| formula | space group | system | functional | volume [Å³/atom] | measured |
|---|---|---|---|---|---|
| LiMo2O6 | P-1 | - | r²SCAN+U | 11 | - |
| Ba$_3$CdCo$_2$O$_6$ | C2 | - | r²SCAN+U | 18 | - |
| YTc$_2$ | Fd$\bar{3}$m | no spin | r²SCAN | 18 | YTc2 (P63/mmc): volume = 18.43 Å³/atom (diffraction) |
| AgCu$_2$Cd$_2$V$_3$O$_{12}$ | I4$_1$/a | - | r²SCAN | 12 | - |